PBE+D3(BJ) run on Cs2Na2TeS (P4mm, tetragonal), m/n superlattice, m = 1, n = 1 finished: static dielectric constant ε_0 = 9.0
PET-MAD-S 1.6 (machine-learned potential) run on SnSiC2 (P-4m2, tetragonal) finished: V/N = 13.0 Å^3/atom
GGA-PBEsol run on manganese cobalt arsenide (MnCoAs4) (P2/m, monoclinic) finished: density of states N(E) averaged over approximately E_F ± 0.4 eV = 0.436 states/eV per atom, spin polarization near the Fermi level = -42.09 %, maximum site-projected spin moment = 0.619 μ_B
GGA-PBEsol run on intermetallic Co2Pt2CuNi (Pmm2, orthorhombic), m/n superlattice, m = 1, n = 1 finished: magnetic moment per atom = 0.83 μB/atom
r²SCAN run on cesium copper sulfide (CsCuS2) (Cmcm, orthorhombic) finished: lattice parameter a = 6.221 angstrom, unit-cell edge length b = 13.65 angstrom, unit cell dimension c = 6.649 angstrom, theoretical density = 3.065 g/cc, average nearest-neighbor distance = 2.532 angstrom, mean bond length at the Cs site for 8-fold coordination = 3.660 angstrom
r²SCAN run on Hf2CN (R-3m, rhombohedral) finished: V/N = 12.0 Å^3/atom
GGA-PBEsol run on Hg4TeSSe2 (P3m1, trigonal), m/n superlattice, m = 1, n = 1 (remark: doubtful) finished: C44 = 11.59 GPa, ν (Hill average) = 0.389, speed of sound (longitudinal, polycrystalline) = 2.875 km/s, v_t (polycrystal) = 1.227 km/s, θ_D^el = 133.7 K
HSE03 run on manganese bismuth telluride (MnBi2Te4), isolated sheet finished: calculated bandgap = 1.32 eV
GGA-PBE run on intermetallic HfMgZn4 (F-43m, cubic), m/n superlattice, m = 1, n = 1 finished: theoretical density = 7.743 g/cc, average nearest-neighbor distance = 2.735 angstrom, lattice parameter a = 7.358 angstrom, mean bond length at the Mg site for 16-fold coordination = 3.086 angstrom, mean bond length at the Hf site for 16-fold coordination = 3.082 angstrom
HSE run on molybdenum telluride (MoTe2), isolated sheet, bilayer, 180° twist, Te above a hollow site finished: ionisation energy = 5.22 eV
PET-OMAD-S (machine-learned potential) run on lithium zinc telluride (Li2Zn3Te4) (P-43m, cubic) finished: bulk modulus K = 36 GPa
LDA run on In2SeS, isolated sheet, 2L, θ = 180°, Se atop In (remark: doubtful) finished: E_vac − E_CBM = 5.24 eV
HSE run on Cd2PCl, isolated sheet, bilayer, 0° twist, Cd atop Cd finished: calculated bandgap = 0.25 eV
Stillinger-Weber (force field) run on Cd2Hg2S3Se (Pmm2), 2 + 2 superlattice finished: G_VRH = 29.98 GPa, isotropic Young's modulus in the Voigt–Reuss–Hill (VRH) scheme = 77.34 GPa
PBE+D3 run on Sb2SSeTe, sheet, two layers, parallel, Te over S (remark: doubtful: the gap is so narrow that the bands may be crossed or inverted) finished: calculated bandgap = 0.14 eV
SevenNet-l3i5 (machine-learned potential) run on ZnGeAsP (I212121, orthorhombic), m/n superlattice, m = 1, n = 1 finished: V/N = 21.9 Å^3/atom
PET-MAD-S 1.6 (machine-learned potential) run on InGaAl2As3Sb (P21), 2 + 2 superlattice finished: G_VRH = 32.68 GPa, isotropic Young's modulus in the Voigt–Reuss–Hill (VRH) scheme = 82.94 GPa
GGA-PBE run on intermetallic Na6ZnSn2 (C2/m, monoclinic) finished: density of states N(E) averaged over approximately E_F ± 0.4 eV = 0.174 states/eV per atom
GGA-PBE run on HfTaZr2Nb2N6 (P3m1, trigonal), m/n superlattice, m = 1, n = 1 finished: V/N = 11.4 Å^3/atom
PBE+D3(BJ) run on TlGaSeTe, sheet, two layers, turned 180°, Te over Se finished: calculated bandgap = 0.00 eV
GGA-PBEsol run on molybdenum tungsten nitride (MoWN2) (P3m1, trigonal), m/n superlattice, m = 2, n = 2 finished: density of states N(E) averaged over approximately E_F ± 0.4 eV = 0.369 states/eV per atom
rev-vdW-DF2 run on iron cobalt boride (FeCoB2) (Pmma, orthorhombic), m/n superlattice, m = 1, n = 1 finished: magnetic moment per atom = 0.18 μB/atom
GGA-PBE run on intermetallic HfFeNi (P-4m2, tetragonal), m/n superlattice, m = 2, n = 2 finished: density of states N(E) averaged over approximately E_F ± 0.4 eV = 0.961 states/eV per atom, spin polarization near the Fermi level = -27.54 %, maximum site-projected spin moment = 1.722 μ_B
LDA run on SiGeN2O (Cm, monoclinic), m/n superlattice, m = 1, n = 1 finished: V/N = 12.6 Å^3/atom
PET-MAD-S 1.6 (machine-learned potential) run on Al2GaP2As (Imm2, orthorhombic) finished: V/N = 21.2 Å^3/atom
r²SCAN run on intermetallic BaAgBi (P63/mmc, hexagonal) finished: V/N = 33.5 Å^3/atom; vs experiment: volume 32.17 Å³/atom (293 K, diffraction)
GGA-PBEsol run on niobium tungsten aluminum carbide (NbWAlC) (P63mc, hexagonal) finished: formation energy from the elements = -0.33 eV per atom
PBE+rVV10L run on TaSSe (P-6m2) (remark: doubtful) finished: density of states N(E) averaged over approximately E_F ± 0.4 eV = 0.637 states/eV per atom
LAK run on lanthanum yttrium rhodium arsenide (LaYRh2As2) (Pmm2, orthorhombic), m/n superlattice, m = 2, n = 2 finished: density of states N(E) averaged over approximately E_F ± 0.4 eV = 0.510 states/eV per atom
PET-OMat-S (machine-learned potential) run on Mg3Zn3SSe5 (Cm, monoclinic), m/n superlattice, m = 1, n = 1 finished: bulk modulus K = 51 GPa
RPBE run on intermetallic NiWNb2Mo4 (P4/mmm, tetragonal), m/n superlattice, m = 1, n = 1 finished: density of states N(E) averaged over approximately E_F ± 0.4 eV = 1.005 states/eV per atom
rSCAN run on WSeTe, isolated sheet finished: calculated minimum direct energy gap = 1.598 eV